{"compound": "monoclinic Cs₃Pu(PO₄)₂", "space_group": "C2/m", "method": "r2SCAN", "n-type DOS effective mass [m0]": 12, "conduction band effective density of states Nc at room temperature [cm⁻³]": 1e+21, "energy separation to the next conduction band of the same spin [eV]": 0.01, "opposite-spin CB edge relative to the overall CB minimum [eV]": 1.62, "DOS effective mass m*_DOS (holes) [m0]": 21, "effective DOS Nv (T = 300 K) [cm⁻³]": 2.5e+21}
{"compound": "trigonal WMo₂Se₆", "space_group": "P3m1", "method": "r²SCAN+rVV10", "conduction-band effective mass [m0]": 0.74}
{"compound": "hexagonal RhIn₆Sb₂", "space_group": "P6̄2m", "method": "r²SCAN+rVV10", "width of the photon-energy range with hyperbolic dispersion [eV]": 0.00, "mean imaginary dielectric constant ε₂ due to interband transitions at wavelengths of 800 to 2500 nm": 64}
{"compound": "RbH2I", "space_group": "Pmmn", "method": "r²SCAN+rVV10 shifted to the HSE06 gap", "long-wavelength refractive index": 1.68, "high-frequency relative permittivity": 2.83, "RI at 589 nm": 1.72, "long-wavelength Δn": 0.055, "birefringence (λ = 589 nm)": 0.061, "V-number": 29}
{"compound": "B19 TiAu", "method": "r2SCAN", "cell volume per atom [Å³/atom]": 17, "measured": "TiAu (Pm-3m): volume = 17.23 Å³/atom (diffraction)"}
{"compound": "hexagonal YTa₂B₆", "space_group": "P6/mmm", "method": "r2SCAN", "nearest-neighbour B–B distance [Å]": 1.75, "Ta–B nearest-neighbor distance [Å]": 2.50, "Y–B nearest-neighbor distance [Å]": 2.53}
{"compound": "MnP-type ZrTe", "method": "r2SCAN", "(ρλ)_max (worst transport axis) [×10⁻¹⁶ Ω m²]": 58.3}
{"compound": "Sc2SeS", "space_group": "R3m", "method": "r2SCAN", "ħω_p [eV]": 1.12, "rms band velocity at the Fermi level [×10⁵ m/s]": 2.71, "resistivity–mean free path product (ρλ) [×10⁻¹⁶ Ω m²]": 112, "minimum plasma energy ħω_p [eV]": 0.85, "ħω_p (max) [eV]": 1.24, "resistivity scaling figure of merit ρλ for the best axis [×10⁻¹⁶ Ω m²]": 93.0}